DFT results

Compound; Symmetry; Method; Volume [Å3/atom]; experimental value
K₃SmGa₃B₁₂S₁₂I; P6₃22, no. 182; GGA-PBE; 21.6; volume = 21.05 Å³/atom (293 K, diffraction)
CsHoZnTe₃; Cmcm, no. 63; SCAN; 36.1; volume = 35.31 Å³/atom (153 K, diffraction)
C15 YIr₂; -; HSE06; 17.7; volume = 17.58 Å³/atom (diffraction)
cubic Laves phase ScNi₂; -; vdW-DF-cx; 13.3; volume = 13.84 Å³/atom (diffraction)
ceria (CeO₂); -; r2SCAN, at 300 K with vibrations; 13.6; volume = 13.20 Å³/atom (diffraction)
HoAu2; I4/mmm; r2SCAN0; 20.3; volume = 20.15 Å³/atom (diffraction)
B2 YMg; -; r2SCANh; 27.9; volume = 27.20 Å³/atom (diffraction)
1T-TiS₂; -; revPBE+D3; 17.2; volume = 19.14 Å³/atom (diffraction)
LBO (LiB3O5); Pna21; PBE+D3; 9.0; volume = 8.97 Å³/atom (248 K, diffraction)
t-Te; -; HSE06; 35.8; volume = 33.99 Å³/atom (diffraction)
TmZn; Pm3̄m, no. 221; revTPSS; 20.8; volume = 21.70 Å³/atom (diffraction)
half-Heusler MnNiSb; -; revPBE; 17.6; volume = 17.29 Å³/atom (diffraction)